Calculated properties

r2SCAN+D3(BJ) run on rhombohedral arsenic tritelluride, -1.5% uniaxial strain along [0001] (remark: without LO-TO splitting) finished: top zone-centre optical mode = 205 cm-1 [experiment: unstrained As2Te3 (R-3m): highest zone-centre phonon 198.3 cm⁻¹ (powder, 295 K, Raman scattering)]
r²SCAN run on stolzite (PWO), started as C2/c (remark: without LO-TO splitting) finished: top zone-centre optical mode = 918 cm-1 [experiment: highest zone-centre phonon 906 cm⁻¹ (scheelite, 300 K, Raman scattering)]
r²SCAN run on zinc silicate phase III, +3% shear strain between [001] and [010] (remark: without LO-TO splitting) finished: top zone-centre optical mode = 1026 cm-1
r²SCAN run on In4P3Sb (I-42m, No. 121) (remark: without LO-TO splitting) finished: top zone-centre optical mode = 321 cm-1
PBEsol run on Ba6HfO8 (Fm-3m, No. 225), at 4 GPa (remark: without LO-TO splitting) finished: top zone-centre optical mode = 564 cm-1
PET-OMat-S (machine-learned potential) run on Zr2VRh (P4/mmm, No. 123), on the lattice of Ta2VRh (remark: without LO-TO splitting) finished: top zone-centre optical mode = 253 cm-1
PET-OMAD-S (machine-learned potential) run on Cd5HgZn2S8 (P3m1, No. 156) (remark: without LO-TO splitting) finished: top zone-centre optical mode = 326 cm-1
vdW-DF3-opt1 run on LaGaAl (P-6m2, No. 187) (remark: without LO-TO splitting) finished: top zone-centre optical mode = 327 cm-1
PET-OMat-S (machine-learned potential) run on La5Ag (P4/mmm, No. 123), +2% biaxial strain in the (110) plane (remark: without LO-TO splitting) finished: top zone-centre optical mode = 94 cm-1
HSE06 run on PbSi3CGe3 (Amm2), +2.25% biaxial strain in the (010) plane (remark: without LO-TO splitting) finished: top zone-centre optical mode = 628 cm-1
r2SCAN+D3(BJ)-ATM run on MgIn2SnN4 (I-42m, No. 121) (remark: without LO-TO splitting) finished: top zone-centre optical mode = 633 cm-1
PBEsol run on WIr2Cu (I4/mmm, No. 139) (remark: without LO-TO splitting) finished: top zone-centre optical mode = 215 cm-1
PBEsol run on CdGeN2 (cadmium germanium nitride) (I-42d, No. 122) (remark: without LO-TO splitting) finished: top zone-centre optical mode = 759 cm-1
HSE06+D3(BJ) run on ZrSn2S4Se2 (P3m1), at 3 GPa (remark: without LO-TO splitting) finished: top zone-centre optical mode = 377 cm-1
PBEsol run on tetragonal diiron boride (I4/mcm, No. 140), at 8 GPa (remark: without LO-TO splitting) finished: top zone-centre optical mode = 611 cm-1
PET-OMat-S (machine-learned potential) run on SrMgPt2Ga4 (Amm2, No. 38) (remark: without LO-TO splitting) finished: top zone-centre optical mode = 199 cm-1